Simulation summary

[mBJ] cubic barium silicide, +2% biaxial strain in the (111) plane: calculated energy gap = 0.34 eV; vs expt.: unstrained BaSi2 (Pnma): band gap 1.24 eV (diffuse reflectance)
[HSE06] magnesium zirconium trioxide in R-3, on the lattice of MgTiO3: calculated energy gap = 6.24 eV
[SG4] CuLaY4 in P4/mmm: DOS within ~0.2 eV of E_F = 1.541 states/eV per atom
[PBEsol] Ta3Ti in C2/m: unit-cell edge length a = 5.666 Å, b-axis lattice constant = 9.180 Å, c-axis lattice parameter = 3.270 Å, volumetric mass density = 14.13 g/cm3, average nearest-neighbour interatomic distance = 2.807 Å, average distance from Ta to its 8 nearest neighbors = 2.822 Å
[PBEsol] Mo5NbTa2 in C2/m: mean atomic volume = 16.1 Å3/atom
[HSE06] Ca2IrO3 in Immm: formation energy per atom = -2.04 eV atom⁻¹
[r2SCAN+D3(BJ)] SrAcGaO4 in I4mm: ε(0) = 20.6
[r2SCAN] NaCl-type barium polonide: ⟨ε_∞⟩ = 6.015, isotropically averaged refractive index n(λ → ∞) = 2.453, optical birefringence (extraordinary minus ordinary) = 0.000
[PBEsol] orthorhombic osmium diboride: mean atomic volume = 9.1 Å3/atom; vs expt.: volume 9.14 Å³/atom (diffraction)
[r2SCAN] CuNb in P4/mmm: second-order elastic constant C13 = 136.7 GPa, second-order elastic constant C33 = 248.5 GPa, second-order elastic constant C44 = 105.9 GPa, Poisson's ratio (Voigt–Reuss–Hill average) = 0.358, polycrystalline longitudinal elastic wave velocity v_l = 5.295 km s⁻¹, v_t (polycrystal) = 2.490 km s⁻¹
[PET-OMat-S (machine-learned potential)] Au2NbZr5 in P-4m2: formation energy per atom = -0.31 eV atom⁻¹
[HSE06] GeW in P213: calculated energy gap = 0.00 eV
[EV93] ordered Rb2S0.5Se0.5 in R-3m: effective mass of electrons = 0.37 m_e
[GFN1-xTB (tight binding)] ordered Sn0.25Si0.75 in P-4m2, at 2 GPa: mean atomic volume = 23.5 Å3/atom
[PBEsol] AgAsCu2Se4 in I-42m (remark: doubtful): c-axis lattice thermal conductivity at 300 K = 1.166 W/m·K
[HSE12s] calcium difluoride in Fm-3m, -1.5% uniaxial strain along [111]: calculated energy gap = 9.97 eV; vs expt.: unstrained CaF2 (Fm-3m): band gap 12.0 eV
[MS-B86bl] NaTaN2 in I-42d: formation energy per atom = -0.79 eV atom⁻¹
[PBEsol] Ag2Ga3LiO6 in C2/m: lowest optical phonon frequency at Γ (imaginary shown as negative) = 89.21 cm⁻¹
[r2SCAN] CuAl2Se3I in Cm, at 4 GPa: ε(0) = 7.8
[r2SCAN] WB2 in R-3m (remark: without LO-TO splitting): top zone-centre optical mode = 916 cm⁻¹
[r2SCAN+D3(BJ)-ATM] As3MoTaW in R3: DOS within ~0.2 eV of E_F = 0.562 states/eV per atom
[BEEF-vdW] Ga2Zr in P6/mmm: formation energy per atom = -0.44 eV atom⁻¹
[r2SCAN] OSe3Te in P1, +1% biaxial strain in the (010) plane: mean atomic volume = 28.1 Å3/atom
[AK13] Tl2SCl6 in Fm-3m, on the lattice of Cs2SCl6: ⟨ε_∞⟩ = 3.292, isotropically averaged refractive index n(λ → ∞) = 1.814, optical birefringence (extraordinary minus ordinary) = 0.000
[PBEsol] In3SbSe2 in I4/mmm, +0.8% uniaxial strain along [110]: mean atomic volume = 25.6 Å3/atom
[HSE06+D3(BJ)] MoS3SeW in P3m1: calculated energy gap = 1.08 eV
[PBEsol] Al3PtTi2 in P3m1: mean atomic volume = 16.0 Å3/atom
[r2SCAN] Cu2SrZn2Zr in P-3m1, on the lattice of SrZrPt2Zn2: phonon resistivity ρ_ph perpendicular to c at T = 300 K = 28.44 uOhm cm, phonon-limited electrical resistivity ρ_c at 300 K = 199.3 uOhm cm, EPC constant λ = 0.611, electronic mean free path ℓ at 300 K = 3.865 nm
[PBEsol] ordered CdS0.5Se0.5 in I41/amd: DOS within ~0.2 eV of E_F = 0.237 states/eV per atom
[PBEsol] rubidium hexafluorotantalate(V) in Fm-3m: ε(0) = 3.6
[AM05] Mo4TaW in P-3m1 (remark: doubtful: it includes the strain energy of another functional's geometry): formation energy per atom = -0.07 eV atom⁻¹
[PBEsol] Ruddlesden-Popper Ba2O4Zr, -4.5% biaxial strain in the (001) plane: strain energy = 59.86 meV atom⁻¹, mean biaxial stress (tension positive) = -14.22 GPa